DFT results

Within DFT (PBE), Y$_{2}$Cu$_{9}$Co$_{3}$As$_{7}$ [P$\bar{6}$, hexagonal] is found to have a calculated k-mesh bandgap (can be wider than the actual bandgap, values under 0.1 eV given as 0) of 0.00 eV.
Within DFT (PBEsol), ordered Al$_{0.8}$Ga$_{0.2}$N [R3m, rhombohedral] is found to have a calculated bandgap energy of 2.8 eV.
Within GFN1-xTB (tight binding), WMo3S5Se3 [Pm] (+4.5% shear strain between [010] and [001]) (remark: doubtful: it relaxed to a cell whose proportions differ from the given one's by over 8%) is found to have an energy difference ΔE with respect to the unstrained lattice of 1.085 meV/atom and a shearing stress of 0.374 GPa.
Mo3WSe8 [Imm2] was studied in PBE+D3(BJ), where its calculated bandgap energy equals 0.8 eV.
Within rev-vdW-DF2, CdSn$_{2}$GeO$_{4}$ [Cm, monoclinic] (pressure: 1.5 GPa) is found to have an electron effective mass m* of 0.89 m_e.
A sheet of GeSSe (on the lattice of SnSSe) was studied in DFT-LDA, where its IP equals 6.5 eV.
Within DFT (r2SCAN), beta-silicon nitride (initial space group P63/m) is found to have a static dielectric constant ε$_{0}$ of 8. As measured, it has a static permittivity of 7.9 (ceramic, hot-pressed, at 10 GHz).
Nb$_{4}$AlSiC$_{2}$ [Pm, monoclinic] (pressure: 20 GPa) was studied in DFT (PBEsol), where its mean density of states in a window of roughly ±0.2 eV centred on E$_{F}$ equals 0.369 states/eV per atom.
InGa$_{2}$AsSb$_{2}$ [I$\bar{4}$m2, tetragonal] was studied in DFT (r2SCAN), where its lattice parameter along the a axis equals 4.327 Å, its c-axis length equals 18.43 Å, its D$_{calc}$ equals 5.513 g/cm^3, its average nearest-neighbor distance equals 2.617 Å, its minimum distance from In to its nearest neighbors equals 2.784 Å and its longest In–X distance (X = first-shell neighbor) equals 2.784 Å.
indium sulfide [R$\bar{3}$m, rhombohedral] (+0.75% (0001) biaxial strain) was studied in DFT-LDA, where its lowest Γ-point phonon frequency excluding acoustic modes (imaginary reported as negative) equals -90.19 cm⁻¹.
Within WC, orthorhombic magnesium silicon nitride (strained +2.4% in shear between [001] and [010]) is found to have a calculated bandgap energy of 4.1 eV. When unstrained MgSiN2 (wurtzite-type superstructure, orthorhombic, Pna21) is measured, the band gap is 5.6 eV (powder, X-ray absorption and emission spectroscopy).
wurtzite-derived zinc silicon nitride (uniaxial strain ε = +0.5% along [100]) was studied in HSE06@PBE, where its calculated E$_{g}$ (direct) equals 5.208 eV.
PdNi$_{3}$Ge$_{4}$ [Pm, monoclinic] was studied in DFT (PBEsol), where its minimum distance from Ni to its nearest neighbors equals 2.298 Å and its longest Ni–X distance (X = first-shell neighbor) equals 2.862 Å.
ordered GaSb$_{0.5}$As$_{0.5}$ [P3m1, trigonal] (+3% (0001) biaxial strain) was studied in PET-MAD-S 1.6 (machine-learned potential), where its energy difference ΔE with respect to the unstrained lattice equals 17.46 meV/atom and its mean in-plane normal stress in the tension-positive convention equals 3.466 GPa.
Within DFT (PBEsol), LaBN$_{2}$ [P$\bar{1}$, triclinic] (+3% (010) biaxial strain) is found to have a hole effective mass (harmonic mean over directions) of 2.181 m_e, an energy difference ΔE with respect to the unstrained lattice of 15.78 meV/atom and a mean in-plane normal stress in the tension-positive convention of 6.596 GPa.
YSc3AlN5 [Imm2] (-1.2% biaxial strain in the (010) plane) was studied in DFT (r2SCAN), where its lattice parameter along the a axis equals 3.125 Å, its length of lattice vector b equals 4.626 Å, its c-axis length equals 15.70 Å, its D$_{calc}$ equals 4.694 g/cm^3, its average nearest-neighbor distance equals 2.174 Å and its minimum distance from Y to its nearest neighbors equals 2.314 Å.